B20 SnRh, at a pressure of 3 GPa by r²SCAN => cell volume per atom 16.9 Å³/atom [experiment: SnRh (P213) at ambient pressure: volume 16.90 Å³/atom (diffraction)]
Sc3CoAg2 (space group Cmmm), -1.2% biaxial strain in the (001) plane by r2SCAN+rVV10 => cell volume per atom 17.9 Å³/atom
intermetallic Mn3Fe3Pt2Ni2 (space group P4mm), at a pressure of 3 GPa by GGA-PBEsol => cell volume per atom 12.0 Å³/atom
half-Heusler PbNiTi by LDA => cell volume per atom 17.3 Å³/atom
magnesium hexafluorozirconate (MgZrF6) (space group Fm-3m) by r²SCAN => cell volume per atom 15.9 Å³/atom
Sc3IrO6 (scandium iridium oxide) (space group R-3), (0001)-plane biaxial strain: +0.5% by r²SCAN => cell volume per atom 11.9 Å³/atom
Ca3MgO (calcium magnesium oxide) (space group Pm-3m) by HSE => cell volume per atom 24.6 Å³/atom
CrVO4-type PVO4 (space group Cmcm), spins parallel by LDA => cell volume per atom 10.1 Å³/atom [experiment: PVO4 (Cmcm): volume 10.65 Å³/atom (diffraction)]
La2GaAl2Sn (space group P-6m2), P-6m2 order with 62% unlike pairs by PET-MAD-S 1.6 (machine-learned potential) => cell volume per atom 25.6 Å³/atom
AgCuAl2S4 (space group I-42m), at 15 GPa by HSE => cell volume per atom 17.3 Å³/atom
intermetallic FeCoSn (space group P6_3/mmc) by MACE-MPA-0 (machine-learned potential) => cell volume per atom 14.4 Å³/atom
Ge7Si5 (space group Pm) by MS-PBEl => cell volume per atom 21.7 Å³/atom
CuAl2-type dichromium boride, +1% [001] uniaxial strain by HSE => cell volume per atom 9.1 Å³/atom [experiment: unstrained Cr2B (I4/mcm): volume 9.67 Å³/atom (diffraction)]
GeSi5 (space group P-3m1), -1% [0001] uniaxial strain by GFN1-xTB (tight binding) => cell volume per atom 22.2 Å³/atom
ordered inverse spinel zinc orthotitanate by HSE => cell volume per atom 10.9 Å³/atom [experiment: volume 10.81 Å³/atom (diffraction)]
HfAgF6 (hafnium silver fluoride) (space group I4/mmm) by PET-OMAD-S (machine-learned potential) => cell volume per atom 18.4 Å³/atom
ZrRu5Si4 (zirconium ruthenium silicide) (space group P4/mmm) by HSE => cell volume per atom 13.1 Å³/atom
PbGe2Si5 (space group Pmm2) by r2SCAN+rVV10 => cell volume per atom 22.8 Å³/atom
In2Sc3Ga2N7 (indium scandium gallium nitride) (space group I4mm) by r²SCAN => cell volume per atom 11.4 Å³/atom
K2TaAlO6 (space group Fm-3m), -3% uniaxial strain along [001] by PET-OMat-S (machine-learned potential) => cell volume per atom 12.2 Å³/atom
OsKRbO2F4 (space group Cm), at a pressure of 8 GPa by HSE => cell volume per atom 13.7 Å³/atom
MgZnO2 (magnesium zinc oxide) (space group Pmmn) by r²SCAN => cell volume per atom 9.5 Å³/atom
cobalt phosphorus trisulfide (CoPS3) (space group C2/m) by LDA (remark: doubtful: it relaxed to a cell whose proportions differ from the given one's by over 8%) => cell volume per atom 16.0 Å³/atom
Al5BNP3As2 (space group Pm) by r²SCAN => cell volume per atom 17.7 Å³/atom